K2LiInMo3O12 (P21): theory against experiment

Volume: experiment: 16.45 Å³/atom (296 K, diffraction) | calculated: r2SCAN 16.64 Å³/atom